Calculated properties

formula & symmetry & system & functional & remark & result & measured \\
\hline
Zn$_{4}$SSe$_{2}$Te & Amm2 & - & PBEsol+D3(BJ) & - & hole effective mass (harmonic mean over directions) 0.217 mₑ & - \\
MgPt$_{2}$Ga & P6$_{3}$/mmc & neutral $\mathrm{V_{Mg}}$ defect, 32-atom cell & r2SCAN & - & average outward displacement of the defect's nearest neighbors -0.023 Å; maximum atomic displacement in the host lattice 0.051 Å & - \\
Ga$_{7}$AlP$_{4}$As$_{4}$ & P3m1 & $\mathrm{Ge_{As}}$ defect (site 4 of 4), 6.25% Ge & HSE06 & - & computed largest energy gap near the Fermi level 1.239 eV; computed gap between the highest occupied and lowest unoccupied levels 0.000 eV & - \\
Mg$_{4}$Se$_{3}$S & P-43m & - & PET-OMat-S (machine-learned potential) & - & G$_{VRH}$ 16.01 GPa; E$_{Hill}$ 43.11 GPa; energy relative to the composition-weighted average of MgSe and MgS in their F-43m forms 5.679 meV per atom; Poisson's ratio from the Hill-averaged bulk and shear moduli 0.346; polycrystalline longitudinal sound velocity 4.821 km/s; v$_{t}$ (polycrystal) 2.338 km/s & - \\
Cu3Au-type Pt$_{3}$Sn & - & $\mathrm{Ag_{Pt}}$ defect, 1 in 24 & HSE06 & - & DOS within ~0.4 eV of E$_{F}$ 0.178 states/eV per atom & - \\
NiAs-type titanium monoselenide & P6$_{3}$/mmc & $\mathrm{Pb_{Ti}}$ defect, 1 in 18 & AM05 & - & DOS within ~0.4 eV of E$_{F}$ 0.779 states/eV per atom & - \\
PbSb2O6-type calcium metaantimonate & P-31m & - & GW (G₀W₀@r2SCAN) & - & computed bandgap energy 5.5 eV & band gap 5.0 eV (powder, optical) \\
barium titanium oxide (BaTiO$_{3}$) & P2$_{1}$/m & (001) surface, 18.9 Å film & r2SCAN+rVV10+SOC & - & E$_{vac}$ − E$_{VBM}$ 5.4 eV & - \\
ZrNb$_{2}$Co$_{4}$Ge$_{4}$ & Immm & - & SevenNet-0 (machine-learned potential) & - & formation energy -0.5 eV/atom & - \\
NaMgSb & P4/nmm & $\mathrm{Ag_{Mg}}$ defect, 1 in 16 & PBEsol & - & substitutional energy 1.0 eV & - \\
Zr$_{4}$C$_{3}$Si & P6$_{3}$/mmc & - & r2SCAN & - & unit-cell parameter a 3.347 Å; lattice parameter c 24.20 Å & - \\
Hf$_{4}$MoPd(101) & P4/mmm & 9.4 Å film & r2SCAN+SOC & doubtful: it includes the strain energy of another functional's geometry & surface energy per unit area 2.3 J/m² & - \\